Calculated properties

At the revPBE+D3 level, B2 FeTi shows an average volume per atom of 12.2 A^3/atom. Experimentally, it has a volume of 13.18 Å³/atom (diffraction).
According to RPBE, O18Pb2Se5V3 (Pnma, orthorhombic) (remark: it relaxed far from the starting structure) has an average volume per atom of 17.1 A^3/atom. When it is measured, the volume is 14.74 Å³/atom (293 K, diffraction).
According to PET-OMat (a learned potential that was trained on PBE), at its own relaxed structure and not DFT's, orthorhombic dibarium silicate has an average volume per atom of 16.6 A^3/atom. As measured, it has a volume of 15.84 Å³/atom (diffraction).
At the RPBE level, SrAl2O4 (P21) shows an average volume per atom of 14.6 A^3/atom. When it is measured, the volume is 13.71 Å³/atom (diffraction).
According to vdW-DF2, YbAgGe (P-62m) has an average volume per atom of 23.6 A^3/atom. As measured, it has a volume of 19.81 Å³/atom (diffraction).
According to PBE0, FeGe(OH)6 (P1) has an average volume per atom of 7.6 A^3/atom.
At the BLYP level, face-centered cubic nickel shows an average volume per atom of 11.4 A^3/atom. As measured, it has a volume of 10.94 Å³/atom (293 K, diffraction).
At the PBEsol level, AsNaS2 (P2_1/c, monoclinic) shows an average volume per atom of 22.7 A^3/atom. When AsNaS2 (P21/c) is measured, the volume is 23.00 Å³/atom (diffraction).
At the r2SCAN level, hcp elemental ruthenium (P6_3/mmc, hexagonal) shows an average volume per atom of 13.5 A^3/atom. When it is measured, the volume is 13.55 Å³/atom (diffraction).
At the r2SCAN level, Ga4Mn (Im-3m, cubic) shows an average volume per atom of 17.3 A^3/atom.
At the rVV10 level, beta-iron monoboride shows an average volume per atom of 8.0 A^3/atom. When it is measured, the volume is 8.23 Å³/atom (300 K, diffraction).
At the PBEsol level, CaC2 (I4/mmm) shows an average volume per atom of 15.4 A^3/atom. Experiment gives CaC2 (P-1) a volume of 16.32 Å³/atom (diffraction).
At the SCAN level, As2Cd4I3 (Pa-3, cubic) shows an average volume per atom of 31.2 A^3/atom. In the lab, it shows a volume of 30.46 Å³/atom (diffraction).
At the r2SCAN level, zirconium chloride (P2/c, monoclinic) shows an average volume per atom of 29.5 A^3/atom. Experimentally, it has a volume of 27.82 Å³/atom (diffraction).
At the OFR2 level, millerite (NiS) (R3m) shows an average volume per atom of 13.5 A^3/atom. In experiments on it, the volume is 14.02 Å³/atom (diffraction).
According to LDA, GeK4P4S12 (C2/c, monoclinic) has an average volume per atom of 23.3 A^3/atom. When GeK4P4S12 (C2/c) is measured, the volume is 25.91 Å³/atom (293 K, diffraction).
At the BLYP level, cubic Laves phase Zn2Zr shows an average volume per atom of 17.7 A^3/atom. Measurements on Zn2Zr (Fd-3m) find a volume of 16.86 Å³/atom (diffraction).
According to r2SCAN+rVV10, Y3Fe5O12 (Ia-3d) has an average volume per atom of 11.7 A^3/atom. Experimentally, Y3Fe5O12 (Ia-3d) has a volume of 11.84 Å³/atom (diffraction).
According to optB86b-vdW, cotunnite-type SrH2 (Pnma) has an average volume per atom of 14.6 A^3/atom. In the lab, it shows a volume of 14.93 Å³/atom (293 K, diffraction).
According to BLYP, magnetite (ferrosoferric oxide) (Fd-3m, cubic) has an average volume per atom of 10.9 A^3/atom. Experiment gives it a volume of 10.58 Å³/atom (293 K, diffraction).
According to r2SCAN, at 300 K with vibrations, MgCu2-type lanthanum dialuminide has an average volume per atom of 22.7 A^3/atom.
At the vdW-DF2 level, GaInO3 II shows an average volume per atom of 12.6 A^3/atom. In experiments on GaInO3 (P63/mmc), the volume is 11.42 Å³/atom (diffraction).
According to HSE06, trigonal tellurium has an average volume per atom of 36.5 A^3/atom. Experimentally, Te (P3121) has a volume of 33.94 Å³/atom (diffraction).
At the rVV10 level, InKO6Te2 (Pnma, orthorhombic) shows an average volume per atom of 16.4 A^3/atom. Experimentally, it has a volume of 16.01 Å³/atom (298 K, diffraction).
At the vdW-DF-cx level, rock salt manganous oxide shows an average volume per atom of 10.5 A^3/atom. In experiments on it, the volume is 10.97 Å³/atom (diffraction).
According to HSEsol, AuCu3-type Pt3Y has an average volume per atom of 16.6 A^3/atom. In the lab, Pt3Y (Pm-3m) shows a volume of 16.84 Å³/atom (diffraction).
According to r2SCAN+D4, In2Li2Se6Si (Cc, monoclinic) has an average volume per atom of 25.3 A^3/atom. In experiments on it, the volume is 25.07 Å³/atom (296 K, diffraction).
At the r2SCAN level, LaV2Al20 (Fd-3m) shows an average volume per atom of 16.5 A^3/atom. In the lab, LaV2Al20 (Fd-3m) shows a volume of 16.99 Å³/atom (diffraction).
According to B3LYP, monoclinic strontium chromate(VI) has an average volume per atom of 15.0 A^3/atom. As measured, it has a volume of 14.26 Å³/atom (diffraction).
At the revPBE level, Heusler Co2FeGe (Fm-3m, cubic) shows an average volume per atom of 12.1 A^3/atom.
At the HSE06 level, manganese tetraboride (P2_1/c, monoclinic) shows an average volume per atom of 7.1 A^3/atom. Experimentally, MnB4 (C2/m) has a volume of 7.33 Å³/atom (diffraction).
At the SCAN level, LBO (LBO) shows an average volume per atom of 8.8 A^3/atom. Experiment gives it a volume of 8.90 Å³/atom (293 K, diffraction).